First-principles data

## tungsten molybdenum sulfide W3MoS8 in Imm2, No. 44, Va(W)^{0} center (site 1 of 2), 24-atom cell, chemical potentials of the pure elements
PET-OMat-S+D3(BJ) (machine-learned potential) results
defect formation energy: 6.43 eV

## 4H-SiC, (10-10) facet, 5.4 Å film with H-terminated surfaces
PBE0@PBE results
theoretical smallest direct gap: 4.883 eV
measured: bulk SiC (3C, F-43m): smallest direct gap 6.0 eV (298 K)

## Nb2AsP in Imm2, Si substituting for As, 1 in 9
DFT-r2SCAN results
substitution energy E_sub: 1.01 eV

## chromium titanium hafnium nitride CrTiHfN3 in Imm2, No. 44, (010) facet, d_slab = 8.6 Å
DFT-PBEsol results
γ_surf: 1.33 J/m^2

## ThCr2Si2-type Ru2BaAs2, (101) facet, d_slab = 4.0 Å
DFT-PBE results
mean NN distance: 2.621 Å
vertical distance between the film's topmost and bottommost nuclei: 2.949 Å
minimum nearest-neighbour distance: 2.371 Å

## RuCuAl2 intermetallic in Cmme, No. 67, (110) facet, d_slab = 8.7 Å
DFT-PBE results
density of states within about 0.2 eV of the Fermi energy: 0.521 states/eV per atom

## IrO2 in P42/mnm
LAK results
density of states within about 0.4 eV of the Fermi energy: 0.480 states/eV per atom

## nickel silicide NiSi2 in Fm-3m, No. 225, (111) facet, d_slab = 18.7 Å
DFT-PBEsol results
γ_surf: 1.23 J/m^2

## rock-salt ZnO in Fm-3m, No. 225
DFT-r2SCAN results
longitudinal acoustic velocity (polycrystalline average): 6.484 km s⁻¹
polycrystalline transverse sound velocity: 3.273 km s⁻¹
Debye temperature derived from elastic moduli: 512.1 K
measured: ZnO (P63mc): longitudinal speed of sound 6.4 km/s (300 K), transverse speed of sound 2835 m/s (ceramic, microwave sintered, extrapolated to zero porosity, ultrasonic velocity); ZnO (wurtzite, P63mc): Debye temperature 416 K (extrapolated to 0 K)

## Pt4GeSi in C2/m, No. 12, In(Si) center, substituted fraction x = 1/4
SCAN results
remark: doubtful: it includes the strain energy of another functional's geometry
substitution energy E_sub: 1.97 eV

## Ti4VCrC4 in C2/m, neutral Ti vacancy (site 1 of 2), 30-atom cell
DFT (LDA) results
mean outward displacement of first-shell atoms from the defect site: -0.030 Å
maximum host-atom displacement: 0.071 Å

## indium aluminum phosphide InAl5P6 in P3m1, No. 156, Va(P)^{0} center (site 5 of 6), 48-atom host supercell
RPBE results
remark: doubtful: the moment doesn't fit the electron count, so bands are partly filled on this k-mesh
net spin magnetization integrated over the cell: 0.560 μ_B
highest spin moment of any atom: 0.037 μ_B

## W2S3Te in R3m, Cl substituting for S (site 3 of 3), 8.33% Cl
MS2 results
theoretical largest eigenvalue gap in the neighborhood of the Fermi level: 0.718 eV
theoretical HOMO-LUMO gap: 0.000 eV

## Bi8NaKO12I2 in Immm, No. 71
DFT-PBEsol results
E_form: -1.12 eV atom⁻¹

## BiSbSTe2 in R3m, sheet, 1 layer
PBE+D3(BJ) results
mean NN distance: 2.962 Å
separation of the outermost nuclei along the surface normal: 6.969 Å
cell length a: 4.172 Å

## Li4SSe in R-3m, No. 166, As(S) center, with 25% arsenic
vdW-DF-cx results
theoretical largest eigenvalue gap in the neighborhood of the Fermi level: 1.921 eV
theoretical HOMO-LUMO gap: 0.000 eV

## Cu3Sn intermetallic in Pmmn, No. 59
DFT-PBE results
atomic volume: 14.6 Å³ per atom
measured: volume 14.05 Å³/atom (diffraction)

## wurtzite AlP in P6_3mc, No. 186, (11-20) facet, d_slab = 7.8 Å
rSCAN results
theoretical electronic band gap: 2.24 eV
measured: bulk AlP (zinc blende, F-43m): band gap 2.43 eV (298 K)

## Al4P2AsSb in Cm, No. 8, (010) facet, d_slab = 4.1 Å
DFT-HSE06 results
theoretical electronic band gap: 2.68 eV

## fluorite-type Al2Pt, In(Al) center, substituted fraction x = 1/16
DFT-PBEsol results
substitution energy E_sub: 0.91 eV

## GaCuSTe in R3m, No. 160, (11-20) facet, d_slab = 4.0 Å
DFT-PBEsol results
electron affinity χ: 3.72 eV

## gold indium telluride AuInTe2 in R3m, No. 160
DFT-PBEsol results
E_form: -0.12 eV atom⁻¹

## HfSiC2 in P3m1, No. 156, Ga(Si) center (site 2 of 2), substituted fraction x = 1/8
DFT-HSE06 results
theoretical largest eigenvalue gap in the neighborhood of the Fermi level: 0.783 eV
theoretical HOMO-LUMO gap: 0.362 eV
net spin magnetization integrated over the cell: 0.999 μ_B
highest spin moment of any atom: 0.208 μ_B

## Pd5In3 in Pbam, Al substituting for In (next to 4 In and 8 Pd), 8.33% Al
DFT-PBE results
density of states within about 0.4 eV of the Fermi energy: 0.366 states/eV per atom